Simulation summary

formula & symmetry & system & observed & theory & remark & result \\
\hline
tetragonal PbZn$_4$Cu$_5$ & P4/mmm & - & - & HISS & - & density of states within about 0.2 eV of the Fermi energy 0.223 states/eV per atom \\
CsNaMnCl4Br2 & I-4m2 & - & - & DFT-r2SCAN & - & electron effective mass m* 0.75 m0 \\
SnW3Se5Te3 & P3m1 & - & - & DFT (LDA) & - & density of states within about 0.4 eV of the Fermi energy 0.443 states/eV per atom \\
orthorhombic Sn$_2$CaTe$_3$ & Immm & - & - & MACE-MPA-0 (machine-learned potential) & - & frequency of the lowest Γ-point optical mode (negative values denote imaginary frequencies) 20.99 cm-1 \\
Y5Ti3N8 & R-3m & - & - & DFT-PBEsol & - & elastic stiffness coefficient c$_{33}$ 411.5 GPa; elastic stiffness coefficient c$_{44}$ 159.2 GPa; ν (Hill average) 0.211; polycrystalline longitudinal sound velocity 8.248 km s⁻¹; shear sound speed (polycrystalline) 4.994 km s⁻¹; Debye temperature (elastic) 714.7 K \\
orthorhombic Pb$_4$SSe$_2$Te & F222 & - & - & mTASK & doubtful & k (589 nm) 0.260 \\
chalcopyrite AlAgS$_2$ & - & - & volume = 20.80 Å³/atom (diffraction) & AM05 & - & mean atomic volume 20.8 Å3/atom \\
monoclinic Sn$_2$TiIn$_3$O$_6$ & C2/c & - & - & DFT-HSE06 & - & density of states within about 0.4 eV of the Fermi energy 0.119 states/eV per atom \\
alpha-Ti & - & - & volume = 17.66 Å³/atom (diffraction) & DFT-r2SCAN & - & mean atomic volume 17.3 Å3/atom \\
Ru & - & -0.8% (0001) biaxial strain & - & EAM (force field) & - & energy relative to the unstrained structure 3.922 meV atom⁻¹; average in-plane stress (σ$_{xx}$ + σ$_{yy}$)/2 (tensile > 0) -6.072 GPa \\
tetragonal CoRh$_2$Ge & I4/mmm & - & - & DFT-PBEsol & - & orbital magnetic moment of the most magnetic element 0.112 Bohr magnetons; shear modulus (VRH average) 87.00 GPa; Young's modulus (Voigt–Reuss–Hill average) 232.4 GPa; elastic stiffness coefficient c$_{11}$ 311.5 GPa; elastic stiffness coefficient c$_{12}$ 179.3 GPa; elastic stiffness coefficient c$_{13}$ 207.4 GPa \\
Sn4Se3Te & - & sheet, +0.75% biaxial strain in its plane & - & DFT-PBEsol & - & electron effective mass m* 0.10 m0 \\
GaInAs2 & Pmc21 & - & Ga0.5In0.5As (alloy, F-43m): band gap = 0.75 eV & evGW0@r2SCAN & - & theoretical band gap E$_g$ 0.76 eV \\
trigonal Zn$_3$Mg$_3$Se$_4$Te$_2$ & P3m1 & - & - & r2SCANh & - & theoretical lowest direct band-gap energy E$_{dir}$ 1.826 eV \\
tetragonal HfSc$_2$BaO$_6$ & P4/mmm & - & - & mBJ & doubtful & harmonic average of the effective mass of holes over crystal directions 1.351 m0 \\
orthorhombic Ni$_4$PdIr$_3$ & Pmm2 & in the Co$_3$PdNi$_4$ lattice & - & DFT-r2SCAN & - & density of states within about 0.2 eV of the Fermi energy 1.180 states/eV per atom \\